DFT results

In the lab, S2Sn (P-3m1) shows a band gap of 2.28 eV (single crystal, p-type, halogen-free vapor transport, 5% excess sulfur). When cubic S$_2$Sn in Fd$\bar{3}$m, #227 is calculated with HSE06@PBE, the calculated band-gap energy is 1.98 eV. We ran PBEsol on ZrCo6Ge3Si3 in P-6m2 (+2.4% biaxial strain in the (0001) plane) and found that its calculated band-gap energy is 0.00 eV. When monoclinic MgSe$_3$Si in Cm, #8 (at a pressure of 1.5 GPa) is calculated with HSE06@PBE, the calculated band-gap energy is 1.63 eV. When tetragonal AlPrSn in I4$_1$md, #109 ((001) in-plane biaxial strain of -3%) is calculated with PBE, the calculated band-gap energy is 0.00 eV. We ran HSE06 on orthorhombic AgBiClP in Pmn2$_1$, #31 and found that its calculated band-gap energy is 0.87 eV. In experiments on CsPbBr1.5Cl1.5 (alloy, Pnma), the band gap is 2.6 eV (diffuse reflectance). We ran HSE06@PBE on tetragonal Br$_3$Cl$_3$Cs$_2$Pb$_2$ in P$\bar{4}$m2, #115 and found that its calculated band-gap energy is 2.19 eV. When W2Se3Te in P3m1 is calculated with GW (G0W0@LDA) (remark: doubtful), the calculated band-gap energy is 1.03 eV. In the lab, O2Ti (phase not stated) at ambient pressure shows a band gap of 3.0 eV (298 K). We ran HSE06 on baddeleyite-type O$_2$Ti in P2$_1$/c, #14 (at a pressure of 4 GPa) and found that its calculated band-gap energy is 3.74 eV. We ran PBE0@PBE on orthorhombic Al$_2$InN$_3$ in Cmc2$_1$, #36 ((001) in-plane biaxial strain of +1%) and found that its calculated band-gap energy is 3.98 eV. When trigonal Ge$_2$Si$_3$Sn in P3m1, #156 (+0.5% uniaxial deformation along [0001]) is calculated with PBEsol, the calculated band-gap energy is 0.00 eV. We ran B3LYP on HgZn2SeTe2 in P3m1 (at 2 GPa) and found that its calculated band-gap energy is 0.90 eV. Measurements on unstrained ZnTe (F-43m) find a band gap of 2.26 eV. When ZnTe in F-43m (-1% biaxial strain in the (001) plane) is calculated with r2SCAN+D3(BJ), the calculated band-gap energy is 1.98 eV.